{"formula": "Ca2IrGaO6", "sg": "C2/m", "case": "+0.75% biaxial strain in the (010) plane", "xc": "r²SCAN", "mean atomic volume [A^3/atom]": 11.5}
{"formula": "Sr2RuPbO6", "sg": "P4/mmm", "xc": "r²SCAN", "mean atomic volume [A^3/atom]": 14.0}
{"formula": "SrCu2BiF8", "sg": "P-1", "xc": "GGA-PBEsol", "mean atomic volume [A^3/atom]": 14.3}
{"formula": "ZrBi", "sg": "P2_13", "xc": "r²SCAN", "mean atomic volume [A^3/atom]": 24.5, "lab value": "ZrBi (Cmcm): volume 24.80 Å³/atom (293 K, diffraction)"}
{"formula": "MnB2SiO6", "sg": "R-3", "xc": "PET-OMat-S (machine-learned potential)", "mean atomic volume [A^3/atom]": 9.0}
{"formula": "PdNi6In3Sn2", "sg": "P-3m1", "xc": "SevenNet-l3i5 (machine-learned potential)", "mean atomic volume [A^3/atom]": 15.3}
{"formula": "C28H20N2O4", "sg": "C2/c", "case": "at 1.5 GPa", "xc": "rVV10", "mean atomic volume [A^3/atom]": 8.7, "lab value": "C28H20N2O4 (C2/c) at ambient pressure: volume 9.51 Å³/atom (123 K, diffraction)"}
{"formula": "FeIr3", "sg": "Pm-3m", "xc": "PET-OMat-S (machine-learned potential)", "remark": "not the ground state", "mean atomic volume [A^3/atom]": 13.9}